{"compound": "V8Cr2Mn", "space_group": "C2/m", "method": "r2SCAN", "enthalpy of formation [eV/atom]": -0.03}
{"compound": "C14H22I2N2O4PtS2", "space_group": "P-1", "method": "r²SCAN+rVV10", "EFG tensor eigenvalue V_zz for N [×10²¹ V/m²]": -3.66, "asymmetry parameter η of the N EFG tensor": 0.12, "absolute value of eQV_zz/h at the nitrogen nucleus [MHz]": 1.81, "highest nuclear quadrupole resonance frequency of nitrogen [MHz]": 1.41, "EFG tensor eigenvalue V_zz for S [×10²¹ V/m²]": -20.0, "asymmetry parameter η of the S EFG tensor": 0.41}
{"compound": "C12H7BrN2O2S", "space_group": "P-1", "method": "r²SCAN+rVV10", "elastic stiffness C44 [GPa]": 7.6, "elastic stiffness C55 [GPa]": 6.1, "elastic stiffness C66 [GPa]": 6.4, "elastic stiffness C14 [GPa]": -1.3, "elastic stiffness C15 [GPa]": -2.4, "elastic stiffness C16 [GPa]": 3.7}
{"compound": "La3Rh8Bi", "space_group": "R3m", "method": "r2SCAN", "unscreened Drude ħω_p [eV]": 2.87, "minimum unscreened plasma energy over polarizations [eV]": 2.72, "energy of the lowest-lying plasmon [eV]": 10.53, "plasmonic FOM (−Re ε/Im ε) at 633 nm": 0.21, "solar absorptivity of the opaque material [%]": 37, "VLT (10 nm film) [%]": 20}
{"compound": "C5H8N4OS", "space_group": "P21/c", "measured": "volume = 10.23 Å³/atom (293 K, diffraction)", "method": "r²SCAN+rVV10", "volume per atom [Å³ per atom]": 9.6}
{"compound": "Tl3HoI6", "space_group": "C2", "method": "r²SCAN+rVV10", "enthalpy of formation [eV/atom]": -1.05}
{"compound": "RbCuPu2S4", "space_group": "Cmcm", "method": "r²SCAN shifted to the HSE06 gap", "static index of refraction (electronic only)": 2.58, "optical dielectric constant": 6.68, "index of refraction at 589 nm": 2.80, "birefringence Δn at long wavelengths": 0.189, "double refraction for 589 nm light": 0.602, "direct optical absorption onset E_onset at 1 μm⁻¹ [eV]": 1.54}
{"compound": "CaNF", "space_group": "C2/m", "method": "r2SCAN", "enthalpy of formation [eV/atom]": -2.38}